Simulation summary

ordered SrSe₀.₈Te₀.₂ [I4/m] was studied in BEEF-vdW (remark: doubtful), where its electron effective mass m* equals 0.41 m0.
TiTaSi2 [Pmc21] was studied in GGA-PBEsol, where its ρ(300 K) equals 32 μΩ·cm.
Ag1 Cu5 [P4/mmm] (uniaxially strained by +1.5% along [110], zero transverse strain) was studied in DFT-LDA, where its density of states within about 0.2 eV of the Fermi energy equals 0.292 states/eV per atom, its E_strained − E_unstrained equals 1.786 meV per atom and its axial stress under uniaxial loading (tensile positive) equals 3.442 GPa.
Zn3V2O8 [P-1] (at 15 GPa) was studied in Hartree-Fock, where its calculated direct band gap equals 13.73 eV. In the lab, Zn3V2O8 (Cmce) at ambient pressure shows a band gap of 2.96 eV (powder, UV-vis absorption edge with integrating sphere).
F1 Se2 Ta1 [Imma] was studied in HSE (remark: doubtful: it includes the strain energy of another functional's geometry), where its formation enthalpy equals -1.1 eV atom⁻¹.
Within B3LYP, Al1 Ga1 In3 N5 [R3m] (under biaxial strain of +1.5% in the (101̄0) plane) is found to have a calculated direct band gap of 1.403 eV, an E_strained − E_unstrained of 5.667 meV per atom and a mean in-plane normal stress in the tension-positive convention of 4.258 GPa.
Ca1 Li2 S2 [P3̄m1] was studied in mBEEF, where its electron effective mass m* equals 0.75 m0.
ordered LaSn₀.₂₅Ge₀.₇₅ [Cm] (under biaxial strain of -2% in the (010) plane) was studied in GGA-PBEsol (remark: without LO-TO splitting), where its maximum zone-center phonon frequency (no LO-TO splitting) equals 178 1/cm.